La3Sc2N5 (C2/m), at 3 GPa | PBEsol | cell volume per atom 15 Å3/atom
rhombohedral KNbO3 (R3m) | SevenNet-l3i5+D3(BJ) (machine-learned potential) | cell volume per atom 13 Å3/atom [experimental value: KNbO3 (P4mm): volume = 12.98 Å³/atom (diffraction)]
Co2PdPtCu4 (P4mm, no. 99), at 5 gigapascals | EAM (force field) | cell volume per atom 12 Å3/atom
TaBSi2 (P3m1, no. 156), in the TaBGe2 lattice | r²SCAN | calculated energy band gap 0.0 eV
TaWO5 (Pmma), on the lattice of RuWO5 | PBE | nearest-neighbor distance averaged over all atoms 1.898 angstrom | mean distance d_avg of the 6 nearest atoms from the Ta site 1.952 angstrom
Cs2NaSbCl6 double perovskite | PET-OMat-S (machine-learned potential) | cell volume per atom 33 Å3/atom
MgO2 (P42/mnm) | RPBE | cell volume per atom 12 Å3/atom
Hf2S3O (P21, no. 4), (100) in-plane biaxial strain of -2.4%, no out-of-plane cell relaxation | PBE | ⟨σ∥⟩ (tension positive) -5.684 GPa